Q: What does GLLB-SC give for a sheet of MoSeTe (+3.6% biaxial strain in its plane)?
A: The theoretical band gap Eg is 1.27 eV.

Q: What does GGA-PBE give for GeSn2N4 [Pm]?
A: The theoretical band gap Eg is 0.53 eV.

Task: estimate the GGA-PBEsol result for BeZn3O4 [P3m1].
Answer: theoretical band gap Eg 1.23 eV

Q: What does rev-vdW-DF2 give for ZnSnPb2O4 [I4mm]?
A: The theoretical band gap Eg is 1.20 eV.

Q: What does HSEsol give for ZnSn3O4 [I4mm] (-2% uniaxial strain along [001])?
A: The theoretical band gap Eg is 1.86 eV.

Q: What does GGA-PBEsol give for TiMo3Co8 [P-4m2]?
A: The theoretical band gap Eg is 0.00 eV.

Q: What does DFT-LDA give for AuAgIn [P63/mmc]?
A: The theoretical band gap Eg is 0.00 eV.

Q: What does GW (G0W0@PBE) give for YSc2AlN4 [P2/m]?
A: The theoretical band gap Eg is 0.91 eV.

Task: estimate the PW91 result for Fe2Co3Pt3 [P4mm] (+1% axial strain in the [100] direction).
Answer: theoretical band gap Eg 0.00 eV

Task: estimate the PBE+D3(BJ) result for WSn2TaS8 [P3m1].
Answer: theoretical band gap Eg 0.00 eV

Task: estimate the GGA-PBEsol result for Zn3SeTe2 [I-4m2] (+2.4% strain along [001], no Poisson relaxation).
Answer: theoretical band gap Eg 0.90 eV

Task: estimate the PBE+D3(BJ) result for niobium pentoxide [Cmcm] (at the lattice parameters of V2O5).
Answer: theoretical band gap Eg 2.94 eV
In experiments on Nb2O5 (phase not stated), the band gap is 3.4 eV (n-type).

Q: What does r²SCAN give for a sheet of CrI3?
A: The theoretical band gap Eg is 1.46 eV.

Q: What does HSE06@PBE give for HfSnGe4Si2O16 [Cm]?
A: The theoretical band gap Eg is 4.03 eV.

Task: estimate the GGA-PBE result for La2ScAlO6 [R-3] (+1% axial strain in the [1-100] direction).
Answer: theoretical band gap Eg 4.04 eV

Q: What does SCAN give for PbSnSeTe [P4/mmm] (under biaxial strain of +3% in the (001) plane, other dimensions fixed)?
A: The theoretical band gap Eg is 0.00 eV.

Q: What does r²SCAN give for W7Mo [C2/m] ((001) in-plane biaxial strain of -2.4%)?
A: The theoretical band gap Eg is 0.00 eV.

Q: What does GGA-PBEsol give for Ti4Al2CN [P-3m1] (P = 10 GPa)?
A: The theoretical band gap Eg is 0.00 eV.

Q: What does DFT-LDA give for Pt3S2Se4 [P-3m1]?
A: The theoretical band gap Eg is 0.00 eV.

Q: What does HSE06@PBE give for zinc aluminate spinel?
A: The theoretical band gap Eg is 5.95 eV.

Q: What does PBE0@PBE give for ZnCd2F2Br4 [Pmmm]?
A: The theoretical band gap Eg is 3.64 eV.

Task: estimate the vdW-DF2 result for CaCu5-type LaCo5 (under biaxial strain of +2% in the (0001) plane, other dimensions fixed).
Answer: theoretical band gap Eg 0.00 eV

Q: What does GGA-PBEsol give for a 2D slab of In2Ga2SSe3?
A: The theoretical band gap Eg is 1.80 eV.

Q: What does HSE06@PBE give for boron nitride [P-6m2] (+1% strain along [11-20], no Poisson relaxation)?
A: The theoretical band gap Eg is 5.63 eV.
Measurements on unstrained BN (P-6m2) find an optical gap of 6.04 eV (deep-UV cryogenic micro-photoluminescence of the exciton).